NbVN2 (space group P3m1), -1% biaxial strain in the (0001) plane / PBE / atomic volume: 9.7 A^3/atom
hexagonal zinc sulfide / PBE / electron band mass: 0.17 m_e [experiment: electron mass = 0.28 m_e (experimental value quoted from Madelung's 1992 compilation)]
TaWNi6 (space group P-6m2, hexagonal), biaxially strained by -1.6% in the (0001) plane / PBEsol / atomic volume: 11.5 A^3/atom
MgZnO2 (space group P-4m2), -2% biaxial strain in the (001) plane / SevenNet-l3i5 (machine-learned potential) / strain-induced change in total energy: 3.169 meV per atom / direction-averaged in-plane stress σip (positive for tension): -2.118 GPa
4H-germanium, biaxially strained by +0.75% in the (0001) plane / CHGNet 0.3.0 (machine-learned potential) / atomic volume: 23.9 A^3/atom [experiment: unstrained Ge (Fd-3m): volume = 22.63 Å³/atom (298 K, diffraction)]
BaCaHf2O6 (space group P4/mmm, tetragonal) / r2SCAN (remark: doubtful: it includes the strain energy of another functional's geometry) / ΔHf: -3.66 eV/atom
InAl7N8 (space group Cm), on the lattice of GaAl7N8 / PBEsol / mean nearest-neighbour distance: 1.875 Å / average In-site bond length (4 nearest neighbors): 2.063 Å
Cd2SeTe (space group R-3m, rhombohedral) / PET-OMat-S (machine-learned potential) / atomic volume: 26.3 A^3/atom
MgCd2ZnS4 (space group R3m, rhombohedral) / PBEsol / atomic volume: 22.8 A^3/atom
Ca4SbNbS8 (space group C2/m) / PBE / atomic volume: 24.9 A^3/atom
HfTi2N3 (space group C2/c, monoclinic) / RPBE / atomic volume: 10.6 A^3/atom
cubic cesium lead bromide / PBEsol / electron band mass: 0.19 m_e
Cd2HgSTe2 (space group Imm2, orthorhombic), [001] axis strained uniaxially by -1.6% / Stillinger-Weber (force field) / strain-induced change in total energy: 1.086 meV per atom / σ_uniaxial (tensile > 0): -0.698 GPa
PtPd3SiGe3 (space group Pm, monoclinic), biaxially strained by +1% in the (001) plane / PET-MAD-S 1.6 (machine-learned potential) / atomic volume: 16.1 A^3/atom
AuNiSn2 (space group P-6m2, hexagonal) / LDA / DOS within ~0.2 eV of EF: 0.432 states/eV per atom
Zn4SiGe3N8 (space group P1, triclinic), [010] axis strained uniaxially by +1.2% / r2SCAN / unit cell dimension a: 5.405 Å / b-axis length: 5.498 Å / cell parameter along the c axis: 6.313 Å / calculated density: 5.485 g/cc / mean nearest-neighbour distance: 1.855 Å / shortest Si nearest-neighbour distance: 1.746 Å
manganese selenide (space group P6_3/mmc, hexagonal), at a pressure of 8 GPa / PBEsol (remark: not the ground state; doubtful) / cell parameter along the c axis: 5.520 Å [experiment: MnSe (NiAs type, P63/mmc) at ambient pressure: a = 3.87, c = 6.3 Å (powder, 4.2 K, neutron diffraction)]
BiSb5Te9, nanosheet, uniaxially strained by +1% along a shortest lattice vector / WC / electron band mass: 0.09 m_e
LaAlO3 (space group P3m1) / LDA / ΔHf: -3.15 eV/atom [experiment: LaAlO3 (R-3c): formation enthalpy = -3.7185 eV/atom (298 K)]
In3GaSe4 (space group I-42m), on the lattice of In3GaTe4 / PBEsol / calculated lowest direct bandgap: 0.182 eV
rock-salt ZrN (space group Fm-3m) / PBE / bulk modulus B: 250 GPa [experiment: bulk modulus = 248 GPa]
Sn4Se3Te (space group R-3m) / PBEsol / calculated band gap: 0.00 eV
Pb3ZrHfSnO9 (space group Pm) / PBEsol / unit cell dimension a: 5.913 Å / b-axis length: 4.110 Å / cell parameter along the c axis: 9.196 Å / calculated density: 9.052 g/cc / mean nearest-neighbour distance: 2.100 Å / interaxial angle β in the conventional cell: 108.7 deg
ZnMnSe2 (space group R3m) / PW91 / largest local spin magnetic moment μ_spin: 4.272 Bohr magnetons
copper(II) selenide (space group P4/nmm, tetragonal), [110] axis strained uniaxially by -0.8% / PBE+D3(BJ) / atomic volume: 18.0 A^3/atom [experiment: unstrained CuSe (P63/mmc): volume = 19.31 Å³/atom (diffraction)]
SnHfSi2O8 (space group Imm2, orthorhombic), +1.6% biaxial strain in (001), no Poisson relaxation / r2SCAN / mean nearest-neighbour distance: 1.817 Å / shortest Hf nearest-neighbour distance: 2.047 Å / longest Hf–X distance (X = first-shell neighbor): 2.065 Å
CsCl-type MnAu, biaxially strained by +1.5% in the (111) plane / PBE / magnetic moment: 0.00 Bohr magnetons per atom
In2AlP3 (space group P3m1, trigonal), same cell size and shape as In2AlAs3 / LDA / elastic stiffness constant C33: 107.0 GPa / elastic stiffness constant C44: 32.05 GPa / ν_VRH: 0.191 / longitudinal wave velocity of the polycrystalline aggregate: 4.986 km/s / transverse elastic wave velocity in the polycrystal: 3.083 km/s / θD^el: 342.6 K
Hf4ZrC4O (space group R3m, rhombohedral), [1-100] axis strained uniaxially by +1.6% / PBE / avg. transverse strain εT: -0.330 %
TaSn (space group P6_3/mmc, hexagonal) / PBEsol / calculated density: 9.604 g/cc / mean nearest-neighbour distance: 2.628 Å / unit cell dimension a: 4.841 Å / cell parameter along the c axis: 10.21 Å / average Ta-site bond length (4 nearest neighbors): 2.680 Å
B32 LiGa / r2SCAN / lowest optical phonon frequency at Γ (imaginary shown as negative): 179.1 cm-1
tin dioxide (space group Fm-3m, cubic), same cell size and shape as VO2 / LDA / mean nearest-neighbour distance: 2.015 Å / average Sn-site bond length (8 nearest neighbors): 2.015 Å